formula, symmetry, case, method, remark, result, measured
TiTaFePt, F-43m, -, GGA-PBEsol, -, bulk modulus B 215 GPa, -
ordered Sn0.5Ge0.3Si0.2, Imm2, -, r²SCAN, -, cell parameter a 4.284 Å; b 4.298 Å; cell length c 30.53 Å; crystal density 5.126 g/cm³; ⟨dNN⟩ 2.590 Å, -
cubic double perovskite lead indium niobate, -, -, MS2, -, electron band mass 0.27 mₑ, -
cesium diuranate, C2/m, +0.75% isotropic strain within the (001) plane, HSE06, -, calculated Eg^dir 3.546 eV, -
calcium silver sulfide (CaAg2S2), P-3m1, at 10 gigapascals, WC+SOC, -, electron band mass 0.17 mₑ, -
tetragonal strontium hafnate, I4/mcm, at 3 gigapascals, HSE06, -, calculated Eg^dir 5.777 eV; harmonic mean of the directional hole effective masses 2.091 mₑ, "SrHfO3 (Pnma): band gap = 6.1 eV (film, spectroscopic ellipsometry)"
intermetallic VCrCo6, P-6m2, -, GGA-PBEsol, -, cell parameter a 4.906 Å; cell length c 3.925 Å; crystal density 9.266 g/cm³; ⟨dNN⟩ 2.410 Å, -
AuCNO, Cmcm, -, TPSS, -, calculated Eg^dir 1.485 eV, -
ordered GeS0.75Te0.25, C2/c, -, PET-OMat-S (machine-learned potential), doubtful: it relaxed to a cell whose proportions differ from the given one's by over 8%; without LO-TO splitting, highest Γ-point phonon frequency 270 cm^-1, -
Cd4HgZnTe6, P3m1, -, Stillinger-Weber (force field), -, VRH shear modulus G 18.99 GPa; E_Hill 49.89 GPa; elastic stiffness c11 73.62 GPa; elastic stiffness c12 33.29 GPa; elastic stiffness c13 29.04 GPa; elastic stiffness c33 72.35 GPa, -
PSe2Sn2, R-3m, -, rev-vdW-DF2, -, V/N 24.5 Å^3/atom, -
MgO8P2Sn, C2/m, -, GGA-PBEsol, -, V/N 11.5 Å^3/atom, -
intermetallic VFe2Pd6, Fmmm, -3% [001] uniaxial strain, r²SCAN, doubtful, V/N 14.2 Å^3/atom, -
PuNTe, P4/nmm, -, r2SCAN+D3(BJ), -, density of electronic states g(E) within roughly 0.2 eV on either side of the Fermi level 0.606 states/eV per atom; spin polarization near EF 40.32 %; largest atomic spin magnetic moment 3.543 Bohr magnetons, -
BaHfP2, R-3m, -, r²SCAN, -, V/N 24.6 Å^3/atom, -
intermetallic Nb3Cr2, I4/mmm, -, SevenNet-l3i5 (machine-learned potential), -, formation energy from the elements 0.12 eV per atom, -